Computed values

r2SCAN+rVV10 predicts that Sc4S3 (Cmmm) has a volume of 19.0 Å³/atom. HSE06 hybrid DFT predicts that zircon-type LaVO4 has a formation energy of -3.16 eV/atom. r2SCAN meta-GGA predicts that MgPdZn2 (I4/mmm) has a density of 7.35 g/cm³, an energy above competing phases of 19 meV/atom, a cohesive energy of 2.62 eV/atom and a states at Fermi level of 0.20 per eV per atom. r2SCAN meta-GGA gives a (101)-oriented surface of TbTi2Ga4 (I4/mmm) a surface energy of 1.39 J/m2. r2SCAN+rVV10 gives BiCu2O4 (I41/a) a density of 8.29 g/cm³, an energy above competing phases of -32 meV/atom and a cohesive energy of 4.17 eV/atom. In experiments on MgSiO3 (R-3), the highest zone-centre phonon is 802 cm⁻¹ (powder, 293 K, Raman spectroscopy). r2SCAN meta-GGA gives clinoenstatite (MgSiO3) (P2_1/c) (remark: without LO-TO splitting) a highest zone-center phonon frequency of 1151 cm-1. r2SCAN+rVV10 gives LiGd2S3 (C2/c) a density of 5.53 g/cm³, an energy above competing phases of 15 meV/atom, a cohesive energy of 5.40 eV/atom and a states at Fermi level of 0.28 per eV per atom. HSE06 hybrid DFT gives BeGa2Te4 (I-4) a calculated least direct gap of 1.89 eV. r2SCAN meta-GGA predicts that Ni2CuSb (Fm-3m) has a formation energy of -0.06 eV/atom. r2SCAN meta-GGA predicts that a (31-1)-oriented surface of Nb2Cr2C3 (C2/m) (remark: on (31−1), with the saddle 0.15 eV below the gas) has a barrier to splitting gaseous H2O in r2SCAN of 0.00 eV. HSE06 hybrid DFT predicts that Cu2ZnSiSe4 (Pmn21) has a formation energy of -0.55 eV/atom. r2SCAN+U predicts that Mn2Te3O8 (C2/c) has an energy of a vacancy of O in a face of 3.13 eV. band alignment in G0W0 (on r2SCAN's bands) gives a (111)-oriented surface of ZnIn2SnO6 (Ibca) an ionisation energy by G0W0 of 8.13 eV. r2SCAN meta-GGA predicts that Sc3AgN (I4/mcm) has a net magnetic moment of 0.00 μB/atom. r2SCAN meta-GGA predicts that Rb3K(TeO3)2 (P-3m1) has a formation energy of -1.63 eV/atom. HSE06 hybrid DFT gives Sn2Ge2O7 (C2) a calculated least direct gap of 3.54 eV.